Computed values

Compound; Symmetry; Case; Functional; Remark; Enthalpy of formation [eV atom⁻¹]; experimental value
Ba2LaO6Ta; P4/mmm, No. 123; -; LDA; -; -3.19; -
LaO6Y3; P3m1, No. 156; -; GGA-PBE; doubtful: it includes the strain energy of another functional's geometry; -3.43; -
PtS4Sn; P-3m1, No. 164; -; r²SCAN+rVV10; doubtful: it includes the strain energy of another functional's geometry; -0.54; -
CoRu; R-3m, No. 166; -; GGA-PBEsol; not the ground state; 0.20; -
ZrTa2Mo3C6; P2/m; -; GGA-PBEsol; -; -0.34; -
TaP; P-6m2; -; BLYP; -; -0.79; -
As4MnO14Os2; P-1, No. 2; -; PBE+U; -; -1.49; -
AgNi; P4/mmm, No. 123; -; RPBE; doubtful: it includes the strain energy of another functional's geometry; 0.29; -
CdBe4SSe4; Imm2; -; GGA-PBE; -; -0.75; -
B2 CoAl; Pm-3m; -; GGA-PBEsol; -; -0.59; formation enthalpy -108 kJ/mol (give or take 0.03, by calorimetry, though another measurement gave -0.694 eV)
Al3As4B; Amm2, No. 38; -; MACE-MPA-0 (machine-learned potential); -; -0.21; -
InVNAs; P3m1; -; GGA-PBE; -; -0.21; -
CdCs2O6Te2; R-3m, No. 166; -; PBE+D3(BJ); doubtful: it includes the strain energy of another functional's geometry; -1.16; -
ordered PbS0.5Se0.5; R-3m, No. 166; -; r²SCAN; -; -0.70; -
VW; Pm-3m, No. 221; -; GGA-PBE; -; -0.08; -
Al2N7Sc2Y3; R3m, No. 160; -; r²SCAN; doubtful: it includes the strain energy of another functional's geometry; -1.74; -
Pb2TiSnO6; I4mm; -; GGA-PBE; doubtful: it includes the strain energy of another functional's geometry; -1.83; -
ordered NbWS1.5Se2.5; P3m1, No. 156; -; PBE+D3(BJ); -; -0.82; -
CoGeO3 (cobalt metagermanate); C2/c, No. 15; ferromagnetic order; GGA-PBEsol; -; -1.23; -
HfO8Ti2W; Cmm2, No. 35; -; GGA-PBE; doubtful: it includes the strain energy of another functional's geometry; -2.85; -
ordered PbZr0.5Hf0.5O3; Fm-3m, No. 225; -; RPBE; doubtful: it includes the strain energy of another functional's geometry; -2.27; -
AgBF4; Cmcm; -; GGA-PBEsol; -; -2.27; -
CdCoPd2Zr8; P4/mmm, No. 123; -; GGA-PBE; -; -0.32; -
TiSiO4; Cmmm; -; GGA-PBE; -; -2.78; -